Calculated properties

Q: What does DFT (r2SCAN) give for Np3Si4 [Cmmm, No. 65]?
A: The volume is 20.6 A^3/atom.

Task: estimate the HSEsol result for strontium hydride (SrH2) [P6/mmm, No. 191].
Answer: net magnetic moment μ 0.00 μB per atom

Task: estimate the DFT (r2SCAN) result for Ga2CrS2Cl2 [Cm, No. 8].
Answer: mass density 3.38 g/cm^3, decomposition energy ΔE_d (compound minus competing phases) 10 meV per atom and cohesive energy E_c 3.56 eV per atom

Q: What does r²SCAN+rVV10 give for Tl2CuMnFeS4 [P4222]?
A: The maximum local magnetic moment is 3.86 μB, the μ_0M_s is 0.00 T and the energy change from FM to the most stable non-FM ordering is -307 meV per magnetic atom.

Q: What does hybrid DFT (HSE06) give for K5AuO2I2 [Pbam, No. 55]?
A: The calculated bandgap is 3.45 eV.

Q: What does r²SCAN+U give for LiMoP2O7 [P1, No. 1]?
A: The mass density is 3.39 g/cm^3.

Q: What does DFT (r2SCAN) give for lithium indium oxide (LiInO2) [I4_1/amd, No. 141]?
A: The bulk modulus B is 108 GPa.

Q: What does DFT (r2SCAN) give for Be2Al2O5 [C2/c, No. 15]?
A: The volume is 8.0 A^3/atom.

Task: estimate the DFT (r2SCAN) result for PtBiSb [P213].
Answer: volume 24.4 A^3/atom

Q: What does AFQMC on the volume (with the RPA's size correction and r²SCAN+rVV10's curve) give for B1 barium telluride?
A: The equilibrium volume V_0 from auxiliary-field QMC is 43.10 A^3/atom and the B_AFQMC is 32 GPa.
Measurements on BaTe (Fm-3m) find a volume of 42.62 Å³/atom (diffraction) and a bulk modulus of 34.1 GPa (298 K, isothermal).

Task: estimate the PBEsol+DMFT at 600 K with J = 0.9 eV and a fixed double counting, paramagnetic result for Lu2Mn3Si5 [P4/mnc, No. 128] (j: 0.9, double counting: fixed, kelvin: 600).
Answer: band gap of the paramagnetic state from DMFT 0.0 eV, DMFT quasiparticle mass enhancement m*/m_b 3.0, coefficient of the T-linear electronic heat capacity per formula unit in DMFT 69.3 mJ/(mol K²), maximum persistent local moment μ_loc (one Cartesian component, paramagnetic DMFT) 1.4 μB and highest DMFT-calculated instantaneous local moment along the quantization axis 2.40 μB

Task: estimate the hybrid DFT (HSE06) result for SiHCl3 [P6_3, No. 173].
Answer: calculated smallest direct gap 7.50 eV

Q: What does DFT (r2SCAN) give for YRe2 [R-3m]?
A: The formation enthalpy is -0.22 eV per atom.
When YRe2 (P63/mmc) is measured, the formation enthalpy is -32.45 kcal/mol, or -0.4691 eV/atom (298 K).

Q: What does DFT (r2SCAN) give for Cs4CuO4 [P-42_1c, No. 114] (remark: the magnetic order is undecided)?
A: The maximum local magnetic moment is 1.03 μB, the μ_0M_s is 0.15 T and the energy change from FM to the most stable non-FM ordering is 1 meV per magnetic atom.

Task: estimate the r²SCAN+U result for Be5Co3O8 [C2, No. 5].
Answer: calculated smallest direct gap 3.43 eV

Task: estimate the hybrid DFT (HSE06) result for CsAgAu2S2 [Cmcm].
Answer: calculated smallest direct gap 3.30 eV